[DFT (PBE)] tetragonal CuSn (P4/mmm): atomic volume = 19.1 Å3/atom [measured: CuSn (P63/mmc): volume = 19.33 Å³/atom (diffraction)]
[DFT (PBEsol)] trigonal ordered Sc0.5Al0.5N (P3m1), -0.75% strain applied along the [0001] axis: atomic volume = 12.2 Å3/atom